At the DFT-PBEsol level, AgAu$_{3}$O$_{2}$ [#166] (+1.5% equibiaxial strain in (0001), other strain components zero) (remark: without LO-TO splitting) shows a highest Γ-point phonon frequency of 545 cm^-1.
At the EAM (force field) level, δ-Al3Ni2 [P-3m1] (+0.8% uniaxial strain along [0001]) shows an average volume per atom of 15.8 Å³ per atom.
Experimentally, Au2PbP2 (Cmcm) has a = 3.236, b = 11.371, c = 11.218 Å (X-ray diffraction, on the paper's own axes). According to DFT-PBEsol, Au2PbP2 [Cmcm] (+0.75% biaxial strain in the (001) plane) has a lattice parameter a of 3.255 Å, a unit cell dimension b of 11.48 Å, a cell length c of 11.16 Å, a mass density of 10.57 g/cm³, a mean NN distance of 2.397 Å and a minimum distance from Pb to its nearest neighbors of 2.900 Å.
According to SevenNet-0 (machine-learned potential), orthorhombic strontium dihydride (-1.2% equibiaxial strain in (001)) has a strain energy per atom of 0.949 meV atom⁻¹ and a half-trace of the in-plane stress tensor (compression negative) of -0.854 GPa.
At the DFT-PBEsol level, CaMgAsI [#25] (+3% equibiaxial strain in (001), other strain components zero) shows a mean NN distance of 2.778 Å, a minimum distance from Ca to its nearest neighbors of 2.831 Å and a longest Ca–X distance (X = first-shell neighbor) of 3.178 Å.
At the PBEsol+U level, Cu$_{2}$InGaO$_{4}$ [#164] (uniaxial [1-100] strain of +2.4%) (remark: doubtful) shows a directionally averaged hole effective mass (harmonic mean) of 2.427 m₀.
At the PET-OMat-S (machine-learned potential) level, Hf3Si3N8 [R3] shows a formation energy per atom of -1.21 eV/atom.
According to TPSS, In$_{2}$Bi [#227] has an electronic density of states near the Fermi level (within about 0.2 eV) of 0.622 states/eV per atom.
At the PET-OMat-S (machine-learned potential) level, Sc$_{2}$InGa$_{3}$N$_{6}$ [#6] shows an average volume per atom of 10.9 Å³ per atom.
According to revPBE, CsHgSb [P63/mmc] has an average volume per atom of 44.5 Å³ per atom.
According to DFT (r2SCAN), NaLiTa$_{2}$S$_{6}$ [#65] has an average volume per atom of 20.3 Å³ per atom.
According to SevenNet-l3i5+D3(BJ) (machine-learned potential), LuGa$_{2}$AlO$_{6}$ [#8] (remark: doubtful: it relaxed to a cell whose proportions differ from the given one's by over 8%; without LO-TO splitting) has a highest Γ-point phonon frequency of 814 cm^-1.
According to DFT (LDA), AgCuMn$_{2}$As$_{2}$ [#25] has an electronic density of states near the Fermi level (within about 0.2 eV) of 0.322 states/eV per atom and a highest spin moment of any atom of 3.224 μ_B.
At the Stillinger-Weber (force field) level, ZnS [P3m1] (+1.2% biaxial strain in the (0001) plane) shows a strain energy per atom of 1.642 meV atom⁻¹ and a half-trace of the in-plane stress tensor (compression negative) of 1.099 GPa.
In the lab, unstrained GeO2 (hexagonal, quartz type, P3121) shows a band gap of 6.6 eV. According to HSE06@PBE, quartz-type germanium(IV) oxide (+1% equibiaxial strain in (0001)) has a computed minimum direct band gap of 5.343 eV.
According to DFT-PBE, Sr$_{2}$TlAsI$_{2}$ [#187] has a c$_{33}$ of 44.50 GPa and a c$_{44}$ of 11.87 GPa.
According to DFT (r2SCAN), InBN2 [Cm] (+2% uniaxial strain along [010]) has a computed VBM–CBM gap of 0.55 eV.
Experimentally, MnV2O6 (C2/m) has a = 9.301, b = 3.532, c = 6.752 Å (powder XRD, on the paper's own axes). At the DFT-PBEsol level, MnV2O6 [C2/m] shows a mass density of 3.626 g/cm³, a mean NN distance of 1.743 Å, a lattice parameter a of 9.800 Å, a unit cell dimension b of 3.424 Å, a cell length c of 6.953 Å and an angle between the a and c axes of the conventional cell of 97.02 °.
At the DFT-PBE level, TaNb [#221] shows an electronic density of states near the Fermi level (within about 0.2 eV) of 1.470 states/eV per atom, a mean Fermi velocity ⟨v$_{F}$⟩ of 5.470 10⁵ m/s, a Voigt–Reuss–Hill shear modulus of 50.44 GPa, a Hill Young's modulus E$_{H}$ of 138.6 GPa, a c$_{11}$ of 256.3 GPa and a c$_{12}$ of 146.0 GPa.
At the DFT-PBEsol level, NaNiSe$_{2}$ [#15] (-2% equibiaxial strain in (001)) shows an average volume per atom of 20.3 Å³ per atom.
According to AM05, Ag2In [P63/mmc] has a formation energy per atom of -0.02 eV/atom.
At the DFT (r2SCAN) level, hexagonal NiSe [P63/mmc] (remark: doubtful: it includes the strain energy of another functional's geometry) shows a ΔE (vs. P4/nmm phase) of -28.53 meV atom⁻¹.
At the DFT (r2SCAN) level, AgCu$_{5}$Sn$_{2}$ [#25] shows an average volume per atom of 14.9 Å³ per atom.
At the DFT (r2SCAN) level, YbMg$_{2}$Sb$_{2}$ [#164] (+1.5% equibiaxial strain in (0001)) (remark: 4f levels left out) shows a strain energy per atom of 4.100 meV atom⁻¹ and a half-trace of the in-plane stress tensor (compression negative) of 1.532 GPa.
At the DFT-PBEsol level, Cs2WCl6 [Fm-3m] (on the lattice of Rb2WCl6) shows a ν (Hill average) of 0.302, an isotropic aggregate V$_{P}$ of 2.734 km s⁻¹, a polycrystalline shear wave velocity of 1.457 km s⁻¹ and a Θ$_{D}$ (elastic) of 162.4 K.
According to DFT (r2SCAN), Ta$_{4}$WN$_{5}$ [#187] (uniaxial [0001] strain of -1%) has a lattice parameter a of 2.939 Å, a cell length c of 14.23 Å, a mass density of 15.25 g/cm³, a mean NN distance of 2.209 Å, a minimum distance from N to its nearest neighbors of 2.189 Å and a longest N–X distance (X = first-shell neighbor) of 2.224 Å.
Experimentally, Co (Fm-3m) has a Young's modulus of 199.7 GPa (β (fcc), 298 K) and a C11 of 225 GPa (298 K). Experimentally, Co (P63/mmc) has a shear modulus of 75 GPa. At the DFT-PBE level, fcc cobalt metal shows an electronic density of states near the Fermi level (within about 0.2 eV) of 1.191 states/eV per atom, a mean Fermi velocity ⟨v$_{F}$⟩ of 3.676 10⁵ m/s, a spin polarization P close to the Fermi level of -74.49 %, a Voigt–Reuss–Hill shear modulus of 99.89 GPa, a Hill Young's modulus E$_{H}$ of 258.7 GPa and a c$_{11}$ of 287.9 GPa.
According to DFT-PBE, Mn$_{6}$Pt$_{5}$Cu [#47] (-0.8% equibiaxial strain in (010)) (remark: doubtful) has a half-trace of the in-plane stress tensor (compression negative) of -0.830 GPa.
At the GLLB-SC level, Ta2O5 [Pmmn] (+3% uniaxial strain along [001]) shows a directionally averaged hole effective mass (harmonic mean) of 2.743 m₀.
According to PBE+D3(BJ), Hf$_{2}$ZrVSe$_{8}$ [#164] (+1% equibiaxial strain in (0001)) has a lattice strain perpendicular to the (0001) planes of -0.524 %.
Experiment gives MgZnO2 (alloy, P63mc) a band gap of 4.5 eV (film). At the LDA (VWN) level, MgZnO$_{2}$ [#166] shows a computed VBM–CBM gap of 2.37 eV.
In experiments on SrTiO3 (Pm-3m), the band gap is 3.1 eV (perovskite, indirect). At the DFT-PBE level, cubic strontium titanium trioxide [#221] shows a computed VBM–CBM gap of 1.87 eV.